Formula  Space group  Method  Volume [A^3/atom]  observed
NaCl (sodium chloride)  -  PET-OMat-S (machine-learned potential)  23.1  volume = 21.99 Å³/atom (293 K, diffraction)
orthorhombic MgGeN2  -  PBE  12.1  -
Sn2GeSi  C2/m  PET-OMAD-S (machine-learned potential)  27.6  -
hexagonal La2O3  -  PBEsol  15.9  La2O3 (Ia-3): volume = 18.62 Å³/atom (diffraction)
Nb6AlIn  Pm-3  PW91  18.2  -
α-CuInSe2  -  MACE-MPA-0 (machine-learned potential)  25.4  volume = 24.24 Å³/atom (diffraction)
Cd2SeS  P-4m2  Stillinger-Weber (force field)  26.2  -
Si6SnGe5  P31m  PBE  23.0  -